Simulation summary

HSE12 run on carborundum (SiC) [I212121] finished: computed band-gap energy = 0.17 eV; vs measured: SiC (4H, P63mc): band gap 3.23 eV (300 K)
HSE06 run on In3BiTa4O16 [P1] finished: computed band-gap energy = 4.15 eV
HSE06 run on SnCdTe2 [P3m1] finished: computed band-gap energy = 0.45 eV
HSE06+D3(BJ) run on Se2S [C2], biaxially strained by +1.2% in the (010) plane finished: computed band-gap energy = 1.98 eV
HSE06 run on SnPb5O8 [P-1] finished: computed band-gap energy = 3.50 eV
LDA run on ZrMoSe3Te [P3m1], -0.5% biaxial strain in the (0001) plane finished: computed band-gap energy = 0.00 eV
HISS run on rhombohedral lanthanum aluminium oxide [R-3c] finished: computed band-gap energy = 6.09 eV; vs measured: band gap 5.6 eV (single crystal, optical measurement)
M08-SO run on chalcopyrite zinc tin diarsenide, -0.8% strain applied along the [001] axis finished: computed band-gap energy = 1.91 eV; vs measured: unstrained ZnSnAs2 (I-42d): band gap 0.7 eV (polycrystal, thermal gap from Arrhenius slope of high-temperature conductivity)
AM05 run on Al5C3N [P63mc], +1.5% biaxial strain in the (10-10) plane finished: computed band-gap energy = 0.52 eV; vs measured: unstrained Al5C3N (alloy, P63/mmc): band gap 2.2 eV
HSE06+D3(BJ) run on 1T-stannic selenide [P-3m1] finished: computed band-gap energy = 1.34 eV; vs measured: band gap 1.02 eV
r2SCAN run on cinnabar cadmium(II) telluride [P3121], biaxially strained by +2.4% in the (10-10) plane finished: computed band-gap energy = 0.47 eV; vs measured: unstrained CdTe (phase not stated): band gap 1.44 eV (298 K, one of two polymorphs)
HSE06 run on ruthenium monosilicide (RuSi) [Cmcm] finished: computed band-gap energy = 0.00 eV; vs measured: RuSi (P213): band gap 0.26 eV (electrical transport)
LDA run on V2HfWS8 [Pmm2], on the lattice of V2TiWS8 finished: computed band-gap energy = 0.00 eV
r2SCAN+rVV10 run on CdZn2As2 [R-3m] finished: computed band-gap energy = 0.00 eV
LMBJ run on MgHgSn2P4 [I-4], +1.6% uniaxial strain along [001] finished: computed band-gap energy = 1.23 eV
HSE06 run on SrRuCoAs2 [I-4m2] finished: computed band-gap energy = 0.00 eV
WC run on CaPbGa2O5 [Cm] finished: computed band-gap energy = 1.22 eV
HSE06 run on SrAl2Ga2S7 [P-1] finished: computed band-gap energy = 3.30 eV
PBEsol run on AuPt [Pmmn] finished: computed band-gap energy = 0.00 eV; vs measured: Au0.5Pt0.5 (alloy): band gap 0 eV (metallic, no gap)
PBEsol run on Sr2OIBr [Ima2], biaxially strained by -1.5% in the (100) plane finished: computed band-gap energy = 3.48 eV
r2SCAN run on MgRh2Al [P4/mmm] finished: computed band-gap energy = 0.00 eV
PBEsol run on K3TaS2Se2 [Fmm2] finished: computed band-gap energy = 2.23 eV
r2SCAN+D4 run on SrCaNCl [R-3m] finished: computed band-gap energy = 2.41 eV
r2SCAN run on RbErTe2 [R-3m] finished: computed band-gap energy = 0.00 eV